Computed values

At the HSE level, HfMgN2 [No. 141] shows a calculated band gap of 1.79 eV.
At the HSE level, BeCd3S4 [No. 121] shows a calculated least direct gap of 2.70 eV, a density of 4.46 g/cm³ and an energy above competing phases of 38 meV/atom.
According to r²SCAN+rVV10, CaGeN2 [No. 122] has a calculated least direct gap of 3.33 eV.
At the r²SCAN level, Zn3Ni2Ti3 [No. 189] shows a calculated band gap of 0.00 eV.
Experiment gives FeNdO3 (Pnma) a volume of 11.82 Å³/atom (293 K, diffraction). According to r²SCAN, neodymium orthoferrite (FeNdO3) has a volume of 11.8 Å³ per atom.
According to r²SCAN+rVV10, ZnAs2 [No. 14] has a largest acousto-optic figure of merit for longitudinal sound of 40.60 10⁻¹⁵ s³/kg, a largest Brillouin figure n⁷p²/ρv of 222 10⁻⁹ m² s/kg, a change of the mean refractive index with pressure of -9.22 10⁻³ per GPa and a largest stress-optic coefficient of 28.3 per TPa.
According to r²SCAN+rVV10, GaInCu2Te4 [No. 82] has a volume of 28.3 Å³ per atom.
At the r²SCAN+rVV10 level, the Zn2SrSb2 (10-12) surface [No. 164] shows a surface energy of 0.60 J/m².